We ran HSE06 on FeAsS4 [C2/m] (remark: not the ground state; doubtful: it includes the strain energy of another functional's geometry) and found that its energy of formation is -0.15 eV/atom.
When bismuthinite (Bi2S3) [Pnma] (-0.8% uniaxial strain along [001]) is calculated with r2SCAN+D3(BJ), the lowest optical phonon at the zone centre (negative if imaginary) is 18.50 cm⁻¹.
When MgHfIrGa [F-43m] is calculated with r²SCAN, the static permittivity is 32.6.
When LaSi2TaO8 [I-4m2] is calculated with GW (G0W0@r2SCAN), the calculated band gap is 4.88 eV.
When K2NaInF6 [I4/m, No. 87] (on the lattice of Rb2NaInF6) is calculated with r²SCAN (remark: without LO-TO splitting), the top optical phonon is 497 cm-1.
We ran r2SCAN+SOC on AsVO4 [I41/amd] and found that its calculated smallest direct gap is 1.677 eV.
We ran PET-OMat-S (machine-learned potential) on SnB2TiS6 [R-3, No. 148] and found that its lowest optical phonon at the zone centre (negative if imaginary) is 37.29 cm⁻¹.
We ran vdW-DF-cx on LiAgGa2Se3Te [P1] and found that its volume is 26.0 Å³/atom.
When L12 Fe3Ge (+1.6% biaxial strain in the (001) plane) is calculated with PBEsol, the lowest optical phonon at the zone centre (negative if imaginary) is 166.2 cm⁻¹.
We ran r2SCAN+SOC on Be3PbS3Se [P3m1, No. 156] (remark: doubtful: the gap is so narrow that the bands may be inverted) and found that its hole mass (harmonic mean over directions) is 0.532 m_e.
When Rh2In3 [P-3m1, No. 164] (-1.6% uniaxial strain along [0001]) is calculated with SCAN+rVV10, the density of states within about 0.2 eV of the Fermi level is 0.619 states/eV per atom, the energy relative to the unstrained cell is 4.291 meV/atom and the uniaxial stress, positive in tension is -3.968 GPa.
In the lab, Zn3CdSe4 (alloy, F-43m) shows a band gap of 2.46 eV (film, 15 K, photoluminescence). We ran PBEsol+D3 on Zn3CdSe4 [Amm2, No. 38] and found that its calculated band gap is 1.17 eV.
We ran PET-OMat-S (machine-learned potential) on Mg4N2ClI [R-3m] and found that its bulk modulus is 75 GPa.
We ran CHGNet 0.3.0 (machine-learned potential) on Ga3AlN4 [I-42m, No. 121] (-4.5% uniaxial strain along [001], other dimensions held) (remark: without LO-TO splitting) and found that its top optical phonon is 648 cm-1.
When Sc3LiIn3Si2 [P-62m, No. 189] (on the lattice of Sc3CuIn3Si2) is calculated with LDA, the density of states within about 0.2 eV of the Fermi level is 0.476 states/eV per atom.
When MgCd2HgS4 [I-42m, No. 121] is calculated with r²SCAN, the hole mass (harmonic mean over directions) is 0.512 m_e.